Formula; Symmetry; Case; Method; Calculated VBM–CBM gap [eV]; measured
Ti2V3C4; C2/m; (001) surface, 6.3 Å film; HISS; 0.00; -
CdRbSbCl6; P312; -; DD-r²SCANH; 5.66; -
SnGe3S2Se2; R3m; -; DFT-r2SCAN; 0.23; -
Sc2PAsO8; Cmmm; -; DFT-HSE06; 2.71; -
AlInBP3; P3m1; (11-20) slab, film 3.7 angstroms in thickness; rMS-RPBEl; 1.78; -
RuRh2Ga3; P-3m1; (10-10) surface, 3.7 Å film; DFT-HSE06; 0.00; -
ScZrRuIr; F-43m; (110) surface, 9.1 Å film; optB88-vdW; 0.00; -
TiZr2Si2; P4/mbm; (100) slab, film 3.4 angstroms in thickness; DFT-HSE06; 0.00; -
Ti3PdNi2; P4/mmm; (110) surface, 7.9 Å film; HSEsol; 0.00; -
TaMo2S6; Cm; sheet, 1 layer; HISS; 0.00; -
AlZn2BaGe; I4mm; (100) slab, film 8.9 angstroms in thickness; HISS+SOC; 0.00; -
Cs2PdS2; Immm; (010) surface, 18.4 Å film; HSE12s; 1.77; -
InPt2Ti2; -; (100) film, thickness: approx. 7 Å, indexing: ordered cell, substitution: Pd for outermost Pt; DFT-HSE06; 0.00; -
Mn; P63/mmc; -; DFT-HSE06; 0.00; Mn (P4132): band gap 0 eV (a metal, no gap)
Ga2Zn2Hf; Cmcm; -; DFT-HSE06; 0.00; -
GaIn3PAs3; Cm; -; r²SCAN+rVV10; 0.17; -